Calculated properties

Q: What does PBE give for tetragonal GeBiInS4 (space group I-4m2, tetragonal) (at 2 GPa)?
A: The cell parameter a is 5.502 Å, the lattice constant c is 10.68 Å, the mass per unit volume is 5.390 g/cc, the average nearest-neighbor distance ⟨d_NN⟩ is 2.597 Å and the S-site bond distance averaged over the first neighbor shell is 2.714 Å.

Q: What does PBE give for tetragonal lithium palladium hydride (Li2PdH4) (space group I4/mmm, tetragonal) (+1.5% biaxial strain in the (001) plane)?
A: The cell parameter a is 4.913 Å, the lattice constant c is 5.642 Å, the mass per unit volume is 3.033 g/cc, the average nearest-neighbor distance ⟨d_NN⟩ is 1.817 Å, the shortest Pd–neighbor distance in the first coordination shell is 1.648 Å and the maximum distance from Pd to its first-shell neighbors is 1.648 Å.

Task: estimate the PBEsol result for trigonal In4ScAlAs5N (space group P3m1, trigonal).
Answer: cell parameter a 4.118 Å, lattice constant c 20.33 Å, mass per unit volume 5.116 g/cc and average nearest-neighbor distance ⟨d_NN⟩ 2.441 Å

Task: estimate the PBE+D3(BJ) result for FeNbAs2Cl2 (space group P-6m2) (+2% biaxial strain in the (0001) plane).
Answer: cell parameter a 3.149 Å, lattice constant c 12.65 Å, mass per unit volume 5.647 g/cc, average nearest-neighbor distance ⟨d_NN⟩ 2.464 Å, shortest As–neighbor distance in the first coordination shell 2.399 Å and maximum distance from As to its first-shell neighbors 2.399 Å

Task: estimate the rev-vdW-DF2 result for trigonal MoReSe3Te (space group P3m1, trigonal) (at 1.5 GPa).
Answer: cell parameter a 3.378 Å, lattice constant c 12.75 Å, mass per unit volume 8.523 g/cc, average nearest-neighbor distance ⟨d_NN⟩ 2.562 Å, shortest Se–neighbor distance in the first coordination shell 2.524 Å and maximum distance from Se to its first-shell neighbors 2.542 Å

Q: What does r2SCAN give for monoclinic Zr2TiGeO8 (space group Cm, monoclinic) (at 10 GPa)?
A: The cell parameter a is 12.40 Å, the unit-cell edge length b is 3.774 Å, the lattice constant c is 6.683 Å, the mass per unit volume is 4.787 g/cc, the average nearest-neighbor distance ⟨d_NN⟩ is 1.867 Å and the shortest O–neighbor distance in the first coordination shell is 1.756 Å.

Q: What does PBEsol give for cubic manganomanganic oxide?
A: The cell parameter a is 8.372 Å, the mass per unit volume is 5.180 g/cc and the average nearest-neighbor distance ⟨d_NN⟩ is 1.987 Å.
As measured, it has a = 8.7 Å (γ, cubic). As measured, Mn3O4 (tetragonal, I41/amd) has a density of 4856 kg/m³, or 4.856 g/cm³ (293 K).

Q: What does PBEsol give for antiperovskite Ti3AlN?
A: The cell parameter a is 4.091 Å, the mass per unit volume is 4.475 g/cc, the average nearest-neighbor distance ⟨d_NN⟩ is 2.215 Å, the shortest N–neighbor distance in the first coordination shell is 2.046 Å and the maximum distance from N to its first-shell neighbors is 2.046 Å.
Experimentally, it has a = 4.112 Å (cubic).

Task: estimate the LDA result for NiSi3P4 (space group I-42m).
Answer: cell parameter a 5.141 Å, lattice constant c 10.31 Å, mass per unit volume 3.252 g/cc, average nearest-neighbor distance ⟨d_NN⟩ 2.179 Å, shortest Ni–neighbor distance in the first coordination shell 2.129 Å and maximum distance from Ni to its first-shell neighbors 2.129 Å
Measurements on it find a = 5.16, c = 10.35 Å (diffraction).

Q: What does PBE give for ScPb2NbO6 (space group Pmm2) (-3% biaxial strain in the (010) plane)?
A: The cell parameter a is 3.886 Å, the unit-cell edge length b is 8.260 Å, the lattice constant c is 4.350 Å, the mass per unit volume is 7.709 g/cc, the average nearest-neighbor distance ⟨d_NN⟩ is 2.036 Å and the shortest Sc–neighbor distance in the first coordination shell is 1.985 Å.

Q: What does r2SCAN give for monoclinic dibasic sodium phosphate (Na2HPO4) (space group P2_1, monoclinic) (-1% uniaxial strain along [010])?
A: The cell parameter a is 5.403 Å, the unit-cell edge length b is 6.747 Å, the lattice constant c is 5.447 Å, the mass per unit volume is 2.645 g/cc, the average nearest-neighbor distance ⟨d_NN⟩ is 1.586 Å and the shortest Na–neighbor distance in the first coordination shell is 2.264 Å.
Measurements on unstrained Na2HPO4 (nahpoite, P21/m) find a density of 2.58 g/cm³ (X-ray density from cell).

Q: What does PBEsol give for orthorhombic W-Mo compound WMo (space group Cmmm, orthorhombic)?
A: The cell parameter a is 3.142 Å, the unit-cell edge length b is 4.442 Å, the lattice constant c is 4.454 Å, the mass per unit volume is 14.95 g/cc, the average nearest-neighbor distance ⟨d_NN⟩ is 2.720 Å and the shortest W–neighbor distance in the first coordination shell is 2.720 Å.

Q: What does r2SCAN give for orthorhombic Sn2GeSiO8 (space group Pmmm, orthorhombic)?
A: The cell parameter a is 3.001 Å, the unit-cell edge length b is 6.451 Å, the lattice constant c is 6.474 Å, the mass per unit volume is 6.177 g/cc, the average nearest-neighbor distance ⟨d_NN⟩ is 1.912 Å and the shortest Si–neighbor distance in the first coordination shell is 1.876 Å.

Task: estimate the PBE result for Sn3SiGe4 (space group Amm2) (+0.8% uniaxial strain along [001]).
Answer: cell parameter a 4.277 Å, unit-cell edge length b 8.564 Å, lattice constant c 12.29 Å, mass per unit volume 4.978 g/cc, average nearest-neighbor distance ⟨d_NN⟩ 2.569 Å and shortest Sn–neighbor distance in the first coordination shell 2.635 Å

Q: What does PBEsol give for trigonal Zn4S3Se (space group P3m1, trigonal)?
A: The cell parameter a is 3.835 Å, the lattice constant c is 12.57 Å, the mass per unit volume is 4.530 g/cc, the average nearest-neighbor distance ⟨d_NN⟩ is 2.334 Å, the shortest S–neighbor distance in the first coordination shell is 2.316 Å and the maximum distance from S to its first-shell neighbors is 2.338 Å.

Task: estimate the PBE result for InAlO3 (space group R3m) (+0.8% uniaxial strain along [0001]).
Answer: cell parameter a 3.269 Å, lattice constant c 18.30 Å, mass per unit volume 5.584 g/cc, average nearest-neighbor distance ⟨d_NN⟩ 1.961 Å, shortest Al–neighbor distance in the first coordination shell 1.888 Å and maximum distance from Al to its first-shell neighbors 1.924 Å